Calculated properties

[hybrid DFT (HSE06)] Ga2InBiO6 [P-3m1, trigonal]: calculated minimum direct band gap = 3.066 eV
[DFT (LDA)] Os2P2NF [Pc]: D_calc = 10.40 g/cc, average nearest-neighbor distance = 1.990 Å, unit-cell parameter a = 5.331 Å, b lattice parameter = 5.464 Å, c lattice constant = 5.479 Å, lattice angle β of the conventional cell = 108.0 °
[PET-OMat-S+D3(BJ) (machine-learned potential)] NbTaAg2O6 [R3, rhombohedral], +2% isotropic strain within the (0001) plane: E_strained − E_unstrained = 6.441 meV/atom, average in-plane stress (tensile positive) = 4.107 GPa
[HSE06@PBE] Cd2MgS3 [P3m1]: calculated minimum direct band gap = 2.539 eV
[DFT-PBE] SnGe2O6 [C2, monoclinic] (remark: doubtful): hole conductivity effective mass (directional harmonic mean) = 5.123 m_e
[MACE-MPA-0 (machine-learned potential)] SnRu2PbO6 [P4/mmm, tetragonal] (remark: without LO-TO splitting): highest-frequency Γ mode without LO–TO splitting = 612 cm⁻¹
[hybrid DFT (HSE06)] ZrGeSiO6 [P2, monoclinic]: calculated band gap E_g = 6.13 eV
[optB88-vdW] W2MoS3Se3 [Cm], -0.8% biaxial strain in the (001) plane: E_strained − E_unstrained = 1.039 meV/atom, average in-plane stress (tensile positive) = -1.066 GPa
[DFT-PBEsol] WTiO5 [Pmc21, orthorhombic]: unit-cell parameter a = 3.448 Å, b lattice parameter = 5.476 Å, c lattice constant = 11.84 Å, D_calc = 4.631 g/cc, average nearest-neighbor distance = 1.810 Å
[PBEsol+U] TiSiO4 [P2, monoclinic], -2.4% uniaxial strain parallel to [010] (remark: doubtful): hole conductivity effective mass (directional harmonic mean) = 2.148 m_e
[DFT-PBE] ThCr2Si2-type BaCo2As2 [I4/mmm], spins ferromagnetic: density of states within about 0.4 eV of the Fermi energy = 0.779 states/eV per atom, degree of spin polarisation around E_F = 17.31 %, largest on-site spin moment = 0.488 Bohr magnetons
[PBEsol+D3] ZnCdAsI [R3m, rhombohedral]: G_Hill = 12.43 GPa, Young's modulus (Voigt–Reuss–Hill average) = 33.46 GPa, elastic stiffness coefficient c11 = 78.14 GPa, elastic stiffness coefficient c12 = 54.50 GPa, elastic stiffness coefficient c13 = 10.84 GPa, elastic stiffness coefficient c33 = 47.46 GPa
[DFT-PBEsol] Al2MoB2 [Imm2, orthorhombic]: E_form = 0.03 eV atom⁻¹
[DFT-PBE] Nd2S2Te [P-3m1]: E_form = -1.89 eV atom⁻¹
[PET-OMat-S (machine-learned potential)] Bi2HfCd [R-3m, rhombohedral] (remark: without LO-TO splitting): highest-frequency Γ mode without LO–TO splitting = 138 cm⁻¹
[LDA+U] SnO2 [P3221, trigonal]: V/N = 14.0 Å^3/atom [expt.: SnO2 (P42/mnm): volume 11.92 Å³/atom (diffraction)]
[PET-OMat-S (machine-learned potential)] Re2YSiC [Cmcm, orthorhombic], -2% isotropic strain within the (001) plane: E_strained − E_unstrained = 14.19 meV/atom, average in-plane stress (tensile positive) = -7.614 GPa
[SevenNet-l3i5 (machine-learned potential)] Hf8C5 [R-3m, rhombohedral]: elastic stiffness coefficient c44 = 79.83 GPa, Poisson's ratio ν_H in the Hill approximation = 0.280, polycrystalline P-wave velocity = 4.787 km s⁻¹, transverse sound velocity v_t of the polycrystalline aggregate = 2.645 km s⁻¹, Debye temperature from elastic wave velocities = 351.8 K
[DFT-PBEsol] Pb2CaSrO6 [P4/mmm, tetragonal]: calculated band gap E_g = 0.00 eV
[DFT-PBE] ZrHf2C3 [Cmcm, orthorhombic]: E_form = -0.98 eV atom⁻¹
[DFT (r2SCAN)] Heusler Pd2LiGe: V/N = 13.7 Å^3/atom
[DFT (LDA)] ScLaTiAlO6 [R3]: density of states within about 0.2 eV of the Fermi energy = 0.503 states/eV per atom, degree of spin polarisation around E_F = 96.52 %, largest on-site spin moment = 0.713 Bohr magnetons
[DFT-PBEsol] NbTaC [P2/m, monoclinic], -0.5% isotropic strain within the (001) plane: density of states within about 0.2 eV of the Fermi energy = 0.321 states/eV per atom, E_strained − E_unstrained = 1.258 meV/atom, average in-plane stress (tensile positive) = -2.482 GPa
[SevenNet-0 (machine-learned potential)] CaSrRb2Br6 [P21/c, monoclinic] (remark: without LO-TO splitting): highest-frequency Γ mode without LO–TO splitting = 183 cm⁻¹